Measurements on ZnCu (Pm-3m) find a volume of 12.77 Å³/atom (diffraction). Calculations on β-brass (ZnCu) (Pm-3m) with PBEsol yield an average volume per atom of 12.3 A^3/atom.